First-principles data

At the DFT-r2SCAN level, ReTiHf [No. 129] shows a V/N of 17.7 Å3/atom.

According to DFT-r2SCAN, ThLa$_4$N$_5$ [No. 87] has a V/N of 18.3 Å3/atom.

According to DFT-r2SCAN, Cu$_4$Se$_5$S [No. 59] has a V/N of 19.3 Å3/atom.

At the DFT-r2SCAN level, Ta3NbV4O20 [Pm] shows a V/N of 16.4 Å3/atom.

At the DFT-r2SCAN level, LaSi$_2$ [No. 191] shows a V/N of 21.7 Å3/atom.

At the DFT-r2SCAN level, Ir$_4$Fe$_5$ [No. 139] shows a V/N of 13.2 Å3/atom.

As measured, Ti2Yb2O7 (Fd-3m) has a volume of 11.48 Å³/atom (293 K, diffraction). At the DFT-r2SCAN level, Ti$_2$Yb$_2$O$_7$ [No. 227] shows a V/N of 11.4 Å3/atom.

At the DFT-r2SCAN level, ZnRhHo [No. 62] shows a V/N of 18.3 Å3/atom.